compound & space group & case & expt. & functional & remark & result \\
\hline
GaAlP$_{2}$ & P$\bar{4}$m2, #115 & ε_[100] = +1.6%, uniaxial & - & PBE & without LO-TO splitting & highest Γ-point phonon frequency 423 cm⁻¹ \\
B4 zinc oxide & - & ε$_{biax}$ = -1.5% in the (0001) plane & unstrained ZnO (P63mc): volume 11.80 Å³/atom (diffraction) & BLYP & - & cell volume per atom 13 Å3/atom \\
Zr2NbCN2 & Pm & - & - & PBEsol & - & cell volume per atom 13 Å3/atom \\
hafnium germanate & P$\bar{4}$m2, #115 & - & - & LDA & - & average electron effective mass 0.23 mₑ \\
NbVN$_{2}$ & Pmm2, #25 & - & - & r2SCAN & - & cell volume per atom 10 Å3/atom \\
Ga$_{4}$C & R$\bar{3}$m, #166 & - & - & MACE-MPA-0 (machine-learned potential) & - & bulk modulus B$_{0}$ 40 GPa \\
Lu$_{2}$AgTl & Fm$\bar{3}$m, #225 & - & - & PBEsol & without LO-TO splitting & highest Γ-point phonon frequency 104 cm⁻¹ \\
GaAl$_{4}$Sb$_{5}$ & Imm2, #44 & - & Al0.8Ga0.2Sb (alloy, F-43m): band gap 1.49 eV (300 K, cast ingot, p-type 8.6e17 to 2.8e18 cm-3, optical) & LDA & - & calculated E$_{g}$ (direct) 1.090 eV \\
MgZnO2 & Cm & at 3 GPa & - & PBEsol & - & longest Zn bond length in the first coordination shell 1.979 Å; volumetric change -2.174 % \\
double perovskite BiNaCs₂I₆ & - & (111)-plane biaxial strain: +0.75% & - & r2SCAN & doubtful & directionally averaged hole effective mass (harmonic mean) 1.023 mₑ \\
TiHfCN & P4/mmm, #123 & ε$_{biax}$ = +2.25% in the (001) plane & - & WC & - & cell volume per atom 11 Å3/atom \\
PdRuSi & Amm2, #38 & - & - & PET-OMat-S (machine-learned potential) & without LO-TO splitting & highest Γ-point phonon frequency 402 cm⁻¹ \\